Calculations on MoCo$_4$Al$_5$ in No. 123 with DFT-PBEsol yield a mean atomic volume of 12.0 Å^3/atom. Calculations on Zr$_4$Ir$_2$Co in No. 166 (+2% (0001) biaxial strain) with DFT-PBEsol yield a mean atomic volume of 19.0 Å^3/atom. Calculations on SnS$_2$ in No. 227 with DFT-r2SCAN yield a mean atomic volume of 23.6 Å^3/atom. When In2O3 (R-3c) is measured, the volume is 12.61 Å³/atom (diffraction). With DFT-PBEsol, we obtain for In$_2$O$_3$ in No. 12 a mean atomic volume of 12.3 Å^3/atom. With DFT-r2SCAN, we obtain for Ni2AgCu5 in Pmm2 (-1% uniaxial strain along [100]) a mean atomic volume of 11.9 Å^3/atom. With DFT-PBEsol, we obtain for In$_3$Al$_2$N$_2$P$_3$ in No. 160 a mean atomic volume of 19.1 Å^3/atom. Calculations on CePtPO in No. 129 with DFT-PBEsol yield a mean atomic volume of 15.8 Å^3/atom. With SG4, we obtain for SrPbTe2 in P4/mmm a mean atomic volume of 34.6 Å^3/atom.